Computed values

According to SevenNet-l3i5 (machine-learned potential), Ag₂CuPbTe₄ (I-42m) has a bulk modulus of 31 GPa.
According to HSE06, CuF₆MgNa (P312) (remark: without LO-TO splitting) has a top optical phonon of 504 cm⁻¹.
At the r²SCAN+rVV10 level, Ta2NiIrPt2Zn2 (C222) shows a density of states within about 0.2 eV of the Fermi level of 0.584 states/eV per atom.
At the PBEsol level, CoDySi₃ (I4mm) (on the lattice of DyIrSi3) shows a density of states within about 0.2 eV of the Fermi level of 1.724 states/eV per atom, a spin polarisation near the Fermi level of -82.31 % and a largest spin moment on one atom of 4.665 μB.
At the r²SCAN+D3(BJ) level, kawazulite (Bi₂SeTe₂) (+3.6% shear strain between [11-20] and [1-100]) (remark: without LO-TO splitting) shows a top optical phonon of 155 cm⁻¹. Experimentally, unstrained Bi2SeTe2 (R-3m) has a highest zone-centre phonon of 157.7 cm⁻¹ (8 K, Raman scattering).
According to PBEsol, BrCl₅GeTl₂ (I4mm) has a volume of 26 Å³ per atom.
At the PBEsol level, GaLaSe₂ (R-3m) shows a bulk modulus of 40 GPa.
According to SevenNet-0 (machine-learned potential), defect chalcopyrite manganese thiogallate (-1.5% biaxial strain in the (001) plane) (remark: without LO-TO splitting) has a top optical phonon of 316 cm⁻¹.
According to HSE06, As₂BiLa₃ (P-3m1) has a volume of 32 Å³ per atom.
According to r2SCAN, InGaAl2P4 (Amm2) has a computed smallest direct gap of 1.738 eV.
At the optB88-vdW level, RbY2InS4 (P-6m2) (+1% biaxial strain in the (11-20) plane) shows an energy relative to the unstrained cell of 1.404 meV/atom and a mean in-plane stress, positive in tension of 0.916 GPa.
According to PBEsol, Mg3Zn2S3Se2 (R3m) (on the lattice of Cd3Zn2S3Se2) has a computed smallest direct gap of 1.753 eV.
According to rVV10, ordered SnSe₀.₂₅Te₁.₇₅ (Cm) (remark: doubtful: it relaxed to a cell whose proportions differ from the given one's by over 8%) has a density of states within about 0.4 eV of the Fermi level of 0.359 states/eV per atom.
At the HSE06 level, chalcopyrite AgGaSe2 (I-42d) (+1.6% uniaxial strain along [110]) shows a lattice constant a of 6.077 Å, a lattice constant c of 10.94 Å, a density of 5.518 g/cm³, a mean distance to the nearest neighbour of 2.487 Å, a shortest distance from Se to its first shell of neighbours of 2.426 Å and a longest distance from Se to its first shell of neighbours of 2.684 Å. Measurements on unstrained AgGaSe2 (chalcopyrite, I-42d) find a = 5.985, c = 10.9 Å (298 K) and a density of 5.84 g/cm³ (X-ray).
According to MACE-MPA-0 (machine-learned potential), ClCsCuI (Cmcm) has an elastic Debye temperature of 128.4 K.
At the r2SCAN level, Fe₄PdTi (F-43m) (remark: doubtful) shows a net moment of 1.6 μB per atom.